Crystal, Symmetry, Case, lab value, Method, Remark, Result
Ga5P2As3, Cm, +4.5% uniaxial strain along [100], -, GFN1-xTB (tight binding), -, "energy relative to the unstrained cell 13.87 meV/atom; uniaxial stress, positive in tension 4.142 GPa"
MgAl2CGe, P3m1, +2.4% uniaxial strain along [0001], -, WC, -, density of states within about 0.2 eV of the Fermi level 0.192 states/eV per atom
In2GaP3, P3m1, -, -, PBE, -, theoretical band gap 0.42 eV
Ti4MoCN4, R3m, -, -, PW91, -, density of states within about 0.2 eV of the Fermi level 0.431 states/eV per atom
PtNi3GeSi3, Pm, +1.5% uniaxial strain along [100], -, SevenNet-l3i5 (machine-learned potential), -, "energy relative to the unstrained cell 0.842 meV/atom; uniaxial stress, positive in tension 1.323 GPa"
MgSi, Cmcm, -, -, r2SCAN, -, density of states within about 0.2 eV of the Fermi level 0.329 states/eV per atom; mean Fermi velocity 7.409 10⁵ m/s
Cs2SnBr3I3, R3m, -2% biaxial strain in the (11-20) plane, -, PBEsol, -, volume 38.7 Å³/atom
alpha-CsSnI3, -, -0.8% uniaxial strain along [001], -, r²SCAN+SOC, -, "energy relative to the unstrained cell 0.406 meV/atom; uniaxial stress, positive in tension -0.337 GPa"
Sc2O3, R3m, -0.5% uniaxial strain along [1-100], unstrained Sc2O3 (Ia-3): volume 11.96 Å³/atom (diffraction), PET-OMat-S+D3(BJ) (machine-learned potential), -, volume 12.3 Å³/atom
Na3OI, Pm-3m, +2.4% biaxial strain in the (001) plane, -, SevenNet-0 (machine-learned potential), -, "energy relative to the unstrained cell 4.666 meV/atom; mean in-plane stress, positive in tension 1.393 GPa"
Mg2PbPBr3, P4/mmm, -, -, LDA, -, formation energy -1.00 eV/atom
Ba3Fe2O5S, P4/mmm, -, -, MACE-MPA-0 (machine-learned potential), without LO-TO splitting, highest zone-center phonon frequency 622 cm-1
In2Al2BAs5, Cm, -3% biaxial strain in the (001) plane, -, PBEsol, -, longest distance from As to its first shell of neighbours 2.618 Å; strain normal to the (001) plane 2.656 %
InP, -, -, "bulk modulus 71.1 GPa (zincblende, ultrasonic)", LAK, -, bulk modulus 68 GPa
TiTaC2, R3m, -2% biaxial strain in the (0001) plane, -, PBE, -, theoretical band gap 0.00 eV
InGaBi2, R3m, -, -, LDA, -, lattice constant a 4.564 Å; lattice constant c 22.45 Å; density 7.409 g/cm³; mean distance to the nearest neighbour 2.757 Å; shortest distance from In to its first shell of neighbours 2.844 Å; longest distance from In to its first shell of neighbours 2.877 Å
Na8Ag6Fe2O9, P-3, -, -, PBE+U, -, volume 15.2 Å³/atom
SiO2, Pna21, +2.4% uniaxial strain along [001], "SiO2 (amorphous): electron mass 0.5 m_e (film, tunnelling effective mass, thermally grown thin oxide, Fowler-Nordheim tunnelling)", PBE+D3(BJ), -, mean electron effective mass 0.54 m_e
Hf3Si3N8, Pm, -, -, PBEsol, doubtful, formation energy -1.22 eV/atom
CsPbBr2Cl, P4/mmm, -, -, PBEsol, -, volume 38.9 Å³/atom
RbGeBrI2, Cm, +1.2% uniaxial strain along [001], -, PET-OMat-S (machine-learned potential), -, lowest optical phonon at the zone centre (negative if imaginary) 13.05 cm⁻¹
Co2PBr, P-6m2, -1.5% biaxial strain in the (0001) plane, -, PBEsol, -, volume 13.7 Å³/atom
Ba2ZrPbO6, P4/mmm, -, -, PBEsol, -, theoretical band gap 0.22 eV
GeTiO4, P312, "+1% biaxial strain in the (0001) plane, other dimensions held", -, PBEsol, doubtful, hole mass (harmonic mean over directions) 2.461 m_e